PET-MAD-S 1.6 (machine-learned potential) predicts that Pb2Cd2S3Te [Cm] (remark: without LO-TO splitting) has a highest zone-center phonon frequency of 238 cm-1.

MACE-MPA-0 (machine-learned potential) predicts that Ti3AuN2 [P6_3/mmc] (remark: without LO-TO splitting) has a highest zone-center phonon frequency of 505 cm-1.

HSE06 hybrid DFT gives ordered TaVGe0.5Si0.5 [P4mm] (remark: without LO-TO splitting) a highest zone-center phonon frequency of 433 cm-1.

PET-MAD-S 1.6 (machine-learned potential) gives Ca2PdNiZn [Imm2] (at 5 GPa) (remark: without LO-TO splitting) a highest zone-center phonon frequency of 239 cm-1.

HISS gives YMgAl4 [F-43m] (remark: without LO-TO splitting) a highest zone-center phonon frequency of 397 cm-1.

DFT (PBEsol) gives Cd2C3 [C2/m] (remark: without LO-TO splitting) a highest zone-center phonon frequency of 1698 cm-1.

DFT (PBEsol) gives NbAuAl [I4mm] (remark: without LO-TO splitting) a highest zone-center phonon frequency of 322 cm-1.

HSE12s predicts that Au3InBi2 [I4/mmm] (remark: without LO-TO splitting) has a highest zone-center phonon frequency of 124 cm-1.

HISS predicts that ZrZn5 [Cmmm] (remark: without LO-TO splitting) has a highest zone-center phonon frequency of 233 cm-1.

HSE06 hybrid DFT predicts that HfMnCoGe [F-43m] (remark: without LO-TO splitting) has a highest zone-center phonon frequency of 285 cm-1.

DFT (PBEsol) predicts that Mo2IrSi3 [P4/mmm] (+3% biaxial strain in the (110) plane) (remark: without LO-TO splitting) has a highest zone-center phonon frequency of 361 cm-1.

HSE06 hybrid DFT predicts that TaIrSi [F-43m] (remark: without LO-TO splitting) has a highest zone-center phonon frequency of 299 cm-1.

SOGGA gives In2BiSbSe4 [P2/m] (remark: without LO-TO splitting) a highest zone-center phonon frequency of 137 cm-1.

HSE06 hybrid DFT gives PtPdNi2Si2 [P4mm] (remark: without LO-TO splitting) a highest zone-center phonon frequency of 451 cm-1.

r2SCAN meta-GGA gives IrPt3Si8 [Pm-3m] (remark: without LO-TO splitting) a highest zone-center phonon frequency of 426 cm-1.

r2SCAN meta-GGA predicts that BaMgAg2V2O8 [P-3] (+2.25% uniaxial strain along [1-100]) (remark: without LO-TO splitting) has a highest zone-center phonon frequency of 877 cm-1.

BLYP predicts that BaMgAg [P-6m2] (remark: without LO-TO splitting) has a highest zone-center phonon frequency of 188 cm-1.

HSE06 hybrid DFT gives Rb2BaSn2Te4 [C2/m] (remark: without LO-TO splitting) a highest zone-center phonon frequency of 163 cm-1.

r2SCAN meta-GGA predicts that Cd6SeTe5 [Pmm2] (remark: without LO-TO splitting) has a highest zone-center phonon frequency of 177 cm-1.

DFT (PBEsol) gives Ti2Ni3 [C2/m] (on the lattice of Ti2Pt3) (remark: without LO-TO splitting) a highest zone-center phonon frequency of 204 cm-1.

r2SCAN meta-GGA predicts that MgCd2S2Te [P3m1] (+4.5% biaxial strain in the (0001) plane) (remark: without LO-TO splitting) has a highest zone-center phonon frequency of 293 cm-1.

PET-OMat-S (machine-learned potential) gives Ba2LaRuO6 [P-1] (at 16 GPa) (remark: not the ground state; without LO-TO splitting) a highest zone-center phonon frequency of 798 cm-1.

SevenNet-0 (machine-learned potential) gives magnetite (Fe3O4) (remark: without LO-TO splitting) a highest zone-center phonon frequency of 561 cm-1. Measurements on Fe3O4 (Fd-3m) find a highest zone-centre phonon of 667 cm⁻¹ (magnetite (inverse spinel), micro-Raman).

HSE06 hybrid DFT predicts that Cu2CdSnSeTe3 [Cm] (remark: without LO-TO splitting) has a highest zone-center phonon frequency of 213 cm-1.

DFT (PBEsol) predicts that ordered K0.5Li0.5MgAs [P4mm] (remark: without LO-TO splitting) has a highest zone-center phonon frequency of 317 cm-1.

SevenNet-0 (machine-learned potential) gives Fe6ZnGe [P4/mmm] (-0.8% biaxial strain in the (001) plane) (remark: without LO-TO splitting) a highest zone-center phonon frequency of 227 cm-1.

HSE06 hybrid DFT gives YGaCO [R-3m] (remark: without LO-TO splitting) a highest zone-center phonon frequency of 671 cm-1.

CHGNet 0.3.0 (machine-learned potential) gives chalcopyrite AgInS2 [I-42d] (remark: without LO-TO splitting) a highest zone-center phonon frequency of 241 cm-1.

SG4 predicts that AgZn2GaTe4 [I-42m] (remark: without LO-TO splitting) has a highest zone-center phonon frequency of 207 cm-1.

r2SCAN meta-GGA predicts that SnSi6C [P3m1] (at 15 GPa) (remark: without LO-TO splitting) has a highest zone-center phonon frequency of 648 cm-1.

DFT-LDA predicts that Mg2ScPb [P4/mmm] (on the lattice of Mg2ScSn) (remark: without LO-TO splitting) has a highest zone-center phonon frequency of 284 cm-1.

HSE06 hybrid DFT predicts that HfCoGe2 [P4/nmm] (remark: without LO-TO splitting) has a highest zone-center phonon frequency of 323 cm-1.